Calculated properties

PET-OMAD-S (machine-learned potential) run on CaPbTi2O6 [P4mm], under uniaxial strain of -2.4% in the [110] direction finished: energy relative to the unstrained cell = 3.539 meV/atom, uniaxial stress, positive in tension = -3.459 GPa
PBEsol run on Nb2CGa MAX phase (remark: without LO-TO splitting) finished: highest zone-center phonon = 657 cm⁻¹
MACE-MPA-0 (machine-learned potential) run on La2TiFeO6 [P4/mmm] finished: lowest optical phonon at the zone centre (negative if imaginary) = -100.8 cm⁻¹
LDA run on K2BiAsSnS6 [P3], under biaxial strain of +1% in the (0001) plane finished: electron effective mass = 0.68 electron masses
rev-vdW-DF2 run on WMo2ReS8 [Pmm2] finished: formation energy = -0.87 eV per atom
PBEsol run on In2TlGaTe4 [I222], under biaxial strain of -3.6% in the (100) plane finished: lattice constant a = 7.078 Å, lattice constant b = 7.991 Å, lattice constant c = 8.022 Å, density = 7.423 g/cm³, mean distance to the nearest neighbour = 2.864 Å, shortest distance from In to its first shell of neighbours = 2.817 Å
LDA (VWN)+SOC run on 2H-SnS2 [P-3m1], -1.6% biaxial strain in the (0001) plane finished: calculated smallest direct gap = 1.695 eV; vs measured: unstrained SnS2 (CdI2 type, P-3m1): smallest direct gap 2.88 eV (single crystal, forbidden direct transitions, optical absorption)
PET-OMat-S (machine-learned potential) run on YZnSn [Imma] finished: volume = 22.7 Å³ per atom
r2SCAN run on SnSi7 [Pmm2] finished: volume = 21.7 Å³ per atom
r2SCAN run on ThTi2O6 (thorium titanate) [C2/m], under uniaxial strain of +2% in the [001] direction (remark: without LO-TO splitting) finished: highest zone-center phonon = 744 cm⁻¹; vs measured: unstrained ThTi2O6 (brannerite (monoclinic), C2/m): highest zone-centre phonon 765 cm⁻¹ (ceramic, Raman spectroscopy)
MACE-MPA-0+D3(BJ) (machine-learned potential) run on B6N5P [P-6m2] finished: shear modulus (Hill average) = 61.27 GPa, Young's modulus (Hill average) = 162.5 GPa, elastic constant C11 = 721.2 GPa, elastic constant C12 = 348.2 GPa, elastic constant C13 = 10.06 GPa, elastic constant C33 = 67.11 GPa
PBEsol run on Pt3PdSiGe3 [Pm], lattice fixed to that of Pt3NiSiGe3 finished: density of states within about 0.2 eV of the Fermi level = 0.245 states/eV per atom
PBEsol run on Li2MgPb [Fm-3m] finished: lowest optical phonon at the zone centre (negative if imaginary) = 131.1 cm⁻¹
PBE+D3(BJ) run on NbW2ReSe8 [P3m1] finished: formation energy = -0.51 eV per atom
PBE run on Heusler LiAg2In [Fm-3m] finished: lattice constant a = 6.642 Å, density = 7.649 g/cm³, mean distance to the nearest neighbour = 2.876 Å; vs measured: a = 6.57 Å (diffraction)
PBE run on LaFePtGe2 [I-4m2], under biaxial strain of +3% in the (001) plane finished: calculated band gap = 0.00 eV
rigid-ion Morse (force field) run on SnGeO4 [Cmmm], under uniaxial strain of +3% in the [001] direction finished: energy relative to the unstrained cell = 10.35 meV/atom, uniaxial stress, positive in tension = 10.21 GPa
r2SCAN run on Cd4ZnTe5 [Imm2], -3% biaxial strain in the (001) plane finished: energy relative to the unstrained cell = 9.406 meV/atom, mean in-plane stress, positive in tension = -1.462 GPa
EAM (force field) run on Fe5Co2Pd2Ni [Amm2] (remark: doubtful: it relaxed to a cell whose proportions differ from the given one's by over 8%; without LO-TO splitting) finished: highest zone-center phonon = 302 cm⁻¹
r2SCAN run on BaYMn2O5 [P4/mmm] (remark: not the ground state; doubtful: it includes the strain energy of another functional's geometry) finished: formation energy = -2.82 eV per atom
PBE run on BaTiO3 [Pm-3m], on the lattice of BaSnO3 finished: bulk modulus = 93 GPa; vs measured: unstrained BaTiO3 (cubic perovskite, Pm-3m): bulk modulus 200 GPa
LDA run on Cd7ZnS8 [P3m1], +1.6% biaxial strain parallel to (11-20), zero out-of-plane strain finished: hole mass (harmonic mean over directions) = 0.289 m_e, energy relative to the unstrained cell = 5.460 meV/atom, mean in-plane stress, positive in tension = 2.236 GPa
r2SCAN run on rhombohedral germanium telluride (remark: without LO-TO splitting) finished: highest zone-center phonon = 158 cm⁻¹; vs measured: highest zone-centre phonon 122 cm⁻¹ (rhombohedral, A1 mode, Raman)
PET-OMat-S (machine-learned potential) run on Sc2MnO3S [P-6m2] (remark: doubtful: it relaxed to a cell whose proportions differ from the given one's by over 8%) finished: elastic constant C44 = 5.42 GPa, Poisson's ratio (Hill average) = 0.286